DFT results

Task: estimate the MACE-MPA-0+D3(BJ) (machine-learned potential) result for Bi3SbTe6 (Pm, monoclinic) (+4.5% biaxial strain parallel to (001)).
Answer: mean atomic volume 34.2 A^3/atom

Task: estimate the GGA-PBE result for high-temperature Ru2Ge3.
Answer: mean atomic volume 15.9 A^3/atom
In the lab, Ru2Ge3 (P-4c2) shows a volume of 14.76 Å³/atom (diffraction).

Task: estimate the GGA-PBEsol result for La2AlNiO6 (P4/mmm, tetragonal).
Answer: mean atomic volume 10.8 A^3/atom

Q: What does GFN1-xTB (tight binding) give for Bi8Se9 (R-3m, rhombohedral)?
A: The mean atomic volume is 26.4 A^3/atom.

Task: estimate the SevenNet-0 (machine-learned potential) result for CoNiSi4 (P4/mmm, tetragonal) (uniaxial strain ∥ [100]: -0.75%).
Answer: mean atomic volume 13.1 A^3/atom

Q: What does PET-OMat-S+D3(BJ) (machine-learned potential) give for WMo3S8 (P63/mmc, hexagonal)?
A: The mean atomic volume is 17.5 A^3/atom.

Q: What does LDA give for BaCaZr2O6 (I-42m, tetragonal)?
A: The mean atomic volume is 13.4 A^3/atom.

Q: What does GGA-PBE give for SnSi3O8 (P3m1, trigonal)?
A: The mean atomic volume is 19.8 A^3/atom.